Computed values

- PbGe2Te3 (Cm): DFT (r2SCAN) volume per atom 31.2 Å3/atom
- BaCu2P4 (I4/mmm): BEEF-vdW volume per atom 19.6 Å3/atom
- Ti3V3Al2C4 (P-3m1): PET-MAD-S 1.6 (machine-learned potential) volume per atom 11.8 Å3/atom
- BeAg2SiSe4 (I-4): SCAN+rVV10 volume per atom 22.0 Å3/atom
- In2AlAs2Sb (I-4m2), at 1.5 GPa: mBEEF volume per atom 27.6 Å3/atom
- HgZn4Te5 (I-4m2), at 8 GPa: TM volume per atom 25.8 Å3/atom
- MoNi5 (Cmmm): DFT (r2SCAN) volume per atom 11.2 Å3/atom
- Pb2ZnO2Br2 (C2/m): rVV10 volume per atom 22.2 Å3/atom
- Au3In (Pm-3m): r2SCAN+SOC volume per atom 18.2 Å3/atom [experimental value: Au3In (Pmmn): volume 17.98 Å³/atom (diffraction)]
- NbO-type MoN: SCAN volume per atom 11.4 Å3/atom [experimental value: MoN (P63mc): volume 10.01 Å³/atom (diffraction)]
- MgHgTe2 (P-4m2): BLYP volume per atom 37.8 Å3/atom
- MoTe2 (P-6m2): rev-vdW-DF2 volume per atom 29.2 Å3/atom [experimental value: MoTe2 (P63/mmc): volume 24.96 Å³/atom (diffraction)]
- LiHfIrGe (F-43m): BEEF-vdW volume per atom 15.3 Å3/atom
- TaPtCu4 (F-43m): DFT (PBEsol) volume per atom 12.6 Å3/atom
- GaAl2P3 (I-4m2): DFT-LDA volume per atom 20.2 Å3/atom
- NaScTi2O6 (R3): MACE-MPA-0 (machine-learned potential) volume per atom 11.3 Å3/atom
- 2Ha-TaSe2, -0.8% uniaxial strain along [1-100]: r2SCAN+D3(BJ) volume per atom 22.2 Å3/atom [experimental value: unstrained TaSe2 (P63/mmc): volume 21.58 Å³/atom (diffraction)]
- Cd3Zn5O8 (P3m1): SOGGA volume per atom 13.3 Å3/atom
- CaAuSb (Amm2): DFT (PBEsol) volume per atom 25.3 Å3/atom [experimental value: CaAuSb (P63/mmc): volume 23.85 Å³/atom (diffraction)]
- Y2IrSi (Amm2), -2% uniaxial strain along [001]: PET-OMat-S (machine-learned potential) volume per atom 22.0 Å3/atom
- Cr4N (Cmmm), at 5 GPa: DFT (r2SCAN) volume per atom 10.1 Å3/atom
- KMgSbCl6 (P312): PBEsol+D3 volume per atom 27.6 Å3/atom
- SrIrCuZn (R3m), -1.5% uniaxial strain along [1-100]: PET-MAD-S 1.6 (machine-learned potential) volume per atom 21.0 Å3/atom
- YRhPtAu (Pmmm): MS-B86bl volume per atom 17.2 Å3/atom